DFT results

With MACE-MPA-0 (machine-learned potential), we obtain for Co8 Ru1 (space group I4/mmm, #139) a cell volume per atom of 11 Å³ per atom. With r²SCAN, we obtain for Cu1 In1 Ni2 (space group I4/mmm, #139) a cell volume per atom of 13 Å³ per atom. With MACE-MPA-0 (machine-learned potential), we obtain for Ga1 N1 Sc3 (space group P63/mmc, #194) a lowest ω_opt(Γ) (< 0 if imaginary) of 68.13 1/cm. With rVV10, we obtain for Cd1 O4 Sn3 (space group Amm2, #38) a lowest ω_opt(Γ) (< 0 if imaginary) of 65.18 1/cm. Calculations on As2 Ba1 Cd1 Sr1 (space group Cmc21, #36) with PET-OMAD-S (machine-learned potential) yield an isotropic shear modulus μ (Hill approximation) of 25.17 GPa, a Hill Young's modulus EH of 62.24 GPa, a polycrystalline Poisson's ratio ν (Hill average) of 0.237, a vL (polycrystal) of 3.651 km s⁻¹, a polycrystalline transverse sound velocity of 2.145 km s⁻¹ and a θD from the mean sound velocity of 228.9 K. With r2SCAN+rVV10, we obtain for indium monosulfide (InS) (space group Pnnm, #58) ((100) biaxial strain, ε = +1%) a cell volume per atom of 24 Å³ per atom. When unstrained InS (Pnnm) is measured, the volume is 23.29 Å³/atom (diffraction). With r²SCAN, we obtain for C1 Hf3 N3 Zr1 (space group I4mm, #107) a ρ(300 K) of 14 uOhm cm. Calculations on VWS2Te2 (space group P-6m2) with HSE yield a density of states within about 0.2 eV of the Fermi energy of 0.369 states/eV per atom, a spin polarization P close to the Fermi level of 35.93 % and a max. atomic spin moment ms of 1.331 μ_B. With PET-OMat-S (machine-learned potential), we obtain for K1 Mn1 Se2 (space group I-4m2, #119) (at the lattice parameters of KMnTe2) (remark: without LO-TO splitting) a highest Γ-point phonon frequency of 194 1/cm. With DFT-LDA, we obtain for Ir1 La1 Ni1 (space group Imma, #74) a cell volume per atom of 17 Å³ per atom. Calculations on InGaAl4N6 (space group P3m1) with r2SCAN+D3(BJ) yield a theoretical band-gap energy of 1.8 eV. Calculations on Ag1 Hf1 Pd2 (space group P4/mmm, #123) with r²SCAN yield a theoretical band-gap energy of 0.0 eV.